hybrid DFT (HSE06) run on CsNa2Sb [Pmmn] finished: theoretical bandgap energy = 1.01 eV
the RPA on formation and cohesion (on r2SCAN's orbitals) run on cubic double perovskite Sr2AlSbO6 finished: energy of formation from the elements within the RPA = -2.84 eV per atom, atomisation energy per atom within the random phase approximation (RPA) = 5.21 eV per atom
DFT (r2SCAN) run on MgBe2P2 (magnesium beryllium phosphide) [#164] finished: G-modulus = 64 GPa, modulus of elasticity in tension = 157 GPa
DFT (r2SCAN) run on Cr2VO6 (chromium vanadium oxide) [#136] finished: formation enthalpy = -2.36 eV per atom
DFT (r2SCAN) run on ZrNi4P2 (zirconium nickel phosphide) [#136] finished: net magnetization = 0.00 μB per atom
DFT (r2SCAN) run on Y4CoTe [R3m] finished: largest local moment = 1.14 Bohr magnetons, μ_0M_s = 0.00 T, abs((N_↑ − N_↓)/(N_↑ + N_↓)) at EF = 1 %, magnetic energy difference ΔE = E_other − EFM (lowest-energy other order) = -20 meV per magnetic atom
DFT (r2SCAN) run on Zr4Cr4Si7 (zirconium chromium silicide) [#139] finished: crystal density = 5.57 g cm⁻³, energy relative to competing phases = 26 meV/atom, cohesive energy (E_coh) = 5.23 eV per atom, total DOS at the Fermi energy = 0.51 per eV per atom
r2SCAN+U run on Cu6CrO8 (copper chromium oxide) [#12] finished: cell volume per atom = 10.1 Å³/atom
DFT (r2SCAN) run on Mn5Co6Ge [P-3m1], (10-12) surface finished: surface formation energy = 2.20 J/m^2
r2SCAN+rVV10 run on La3PI3 [#214] finished: theoretical bandgap energy = 0.00 eV
hybrid DFT (HSE06) run on potassium metaphosphate [#62] finished: theoretical min. direct gap = 6.80 eV
DFT (r2SCAN) run on intermetallic Sm3CoGa2 [#62] finished: formation enthalpy = -0.47 eV per atom
DFT (r2SCAN) run on NbVO4 (niobium vanadium oxide) [#60] (remark: the magnetic order is undecided) finished: net magnetization = 0.00 μB per atom
DFT (r2SCAN) run on chalcopyrite copper indium selenide [#122] finished: cell volume per atom = 24.6 Å³/atom; vs experimental value: volume 24.30 Å³/atom (293 K, diffraction)
r2SCAN+rVV10 run on beta-potassium silyl finished: bulk modulus B = 15 GPa
DFT (r2SCAN) run on Zr6FeSb2 (zirconium iron antimonide) [#189] finished: net magnetization = 0.00 μB per atom